At the DFT (PBEsol) level, Li$_{2}$MgZnSb$_{2}$ (space group P$\bar{4}$m2) (remark: doubtful) shows a static permittivity of 17.8.
According to DFT (PBEsol), ZnLu$_{2}$O$_{4}$ (space group Fd$\bar{3}$m) has an energy of formation of -2.86 eV per atom.
As measured, LiAlO2 (P41212) has a formation enthalpy of -1190 kJ/mol, or -3.08 eV/atom (298 K, Kubaschewski's thermochemical tables). At the HSE06 hybrid DFT level, LiAlO$_{2}$ (space group R$\bar{3}$m) shows an energy of formation of -2.65 eV per atom.
At the rVV10 level, CaTc2O8 (space group P-3m1) shows an elastic constant C33 of 16.99 GPa, an elastic constant C44 of 22.46 GPa and a Poisson's ratio (Hill average) of 0.242.
At the r2SCAN meta-GGA level, AgGa$_{3}$As$_{2}$Se$_{2}$ (space group P$\bar{4}$m2) shows a hole mass (harmonic mean over directions) of 0.147 m_e.
According to r2SCAN meta-GGA, InAlBi$_{2}$ (space group R3m) (in the unit cell of InAlSb$_{2}$) has a mean distance to the nearest neighbour of 2.730 Å and a mean distance from the Bi site to its 4 nearest neighbours of 2.758 Å.
According to N12, Eu$_{2}$FeH$_{6}$ (space group Fm$\bar{3}$m) has a lowest optical phonon at the zone centre (negative if imaginary) of 112.3 cm⁻¹.
According to r2SCAN meta-GGA, PbSnSSe (space group P2/m) (-0.5% uniaxial strain along [100]) has a lowest optical phonon at the zone centre (negative if imaginary) of -83.58 cm⁻¹.
At the r2SCAN+rVV10 level, Mg$_{3}$GaO (space group Pm$\bar{3}$m) shows an energy of formation of -1.10 eV per atom.
At the rVV10 level, BiSbSTeSe (space group Cm) (-1% equibiaxial strain in (100)) shows an energy relative to the unstrained cell of 1.384 meV/atom and a mean in-plane stress, positive in tension of -0.740 GPa.
At the PET-OMat-S (machine-learned potential) level, Cs$_{2}$MoBr$_{6}$ (space group Fm$\bar{3}$m) shows a volume of 37.9 Å³ per atom.
At the TM level, GaAlBAs$_{3}$ (space group P3m1) (10 GPa) shows a volume of 17.7 Å³ per atom.
At the PET-OMat-S (machine-learned potential) level, Fe$_{4}$Si$_{3}$Ge (space group Im$\bar{3}$m) shows a transverse speed of sound in a polycrystal of 3.880 km/s and an elastic Debye temperature of 582.1 K.
At the HSE06 hybrid DFT level, Ga$_{4}$C$_{2}$SSe (space group I$\bar{4}$) shows a mean electron mass of 0.31 electron masses.
According to r2SCAN meta-GGA, TaNb3C4 (space group I4/mmm) has an energy of formation of -0.71 eV per atom.
According to mBEEF, Ni2CuIn3 (space group P-3m1) has a density of states within about 0.2 eV of the Fermi level of 0.303 states/eV per atom.
According to r2SCAN+D3(BJ), Ti$_{3}$S$_{2}$Se$_{4}$ (space group P$\bar{3}$m1) has a volume of 20.9 Å³ per atom.
At the DFT (PBEsol) level, NbSbO$_{5}$ (space group P4/n) shows a bulk modulus of 50 GPa.
At the AM05 level, BaPd2Sn (space group R-3m) shows an energy of formation of -0.69 eV per atom.
At the r2SCAN meta-GGA level, Ag$_{2}$Fe$_{2}$SeTe$_{3}$ (space group C2) (remark: not the ground state) shows an energy of formation of -0.04 eV per atom.
According to vdW-DF3-opt2, AgBrCl (space group P2$_{1}$/m) has a volume of 25.6 Å³ per atom.
At the DFT (PBEsol) level, In3P2As (space group Imm2) shows a transverse speed of sound in a polycrystal of 2.446 km/s and an elastic Debye temperature of 273.3 K.
When unstrained BeSe (zincblende, F-43m) is measured, the smallest direct gap is 5.5 eV (direct gap at zone centre). At the HSE06 hybrid DFT level, zinc-blende BeSe (space group F$\bar{4}$3m) ([001]–[110] shear strain: +2.25%) shows a calculated smallest direct gap of 5.233 eV.
At the r2SCAN+D3(BJ)-ATM level, TiTaRuAl$_{3}$ (space group Amm2) shows a volume of 15.2 Å³ per atom.
According to r2SCAN meta-GGA, VBiO$_{5}$ (space group C2/c) (+1.5% biaxial strain parallel to (001), zero out-of-plane strain) (remark: doubtful) has a mean electronic relative permittivity of 4.592 and a long-wavelength refractive index (mean over directions) of 2.143.
According to rigid-ion Morse (force field), K2NiF4-type Ba$_{2}$SnO$_{4}$ ([001]–[100] shear strain: +4.5%) has an energy relative to the unstrained cell of 3.151 meV/atom and a shear stress of 1.372 GPa.
At the r2SCAN+SOC level, CaMn$_{2}$As$_{2}$ (space group P$\bar{3}$m1) (+3% equibiaxial strain in (0001)) (remark: not the ground state) shows a net moment of 1.98 μB per atom.
At the MACE-MPA-0 (machine-learned potential) level, AlInO$_{3}$ (space group P6$_{3}$/mmc) (remark: without LO-TO splitting) shows a top optical phonon of 731 cm⁻¹.
According to HISS+SOC, Pb$_{3}$S$_{2}$Se (space group C2/c) (-1.6% equibiaxial strain in (001)) (remark: doubtful: the gap is so narrow that the bands may be crossed or inverted) has a calculated smallest direct gap of 0.324 eV.
At the TM level, In$_{4}$Al$_{2}$AsSb$_{5}$ (space group P3m1) (+1% equibiaxial strain in (0001)) shows an energy relative to the unstrained cell of 2.065 meV/atom and a mean in-plane stress, positive in tension of 1.019 GPa.
At the HSE06 hybrid DFT level, InGaAl2N4 (space group Amm2) (-1.5% biaxial strain in the (001) plane, other dimensions held) shows a calculated band gap of 3.04 eV.
At the HSE06 hybrid DFT level, Li$_{5}$NBr$_{2}$ (space group Immm) (12 GPa) shows a calculated smallest direct gap of 3.462 eV.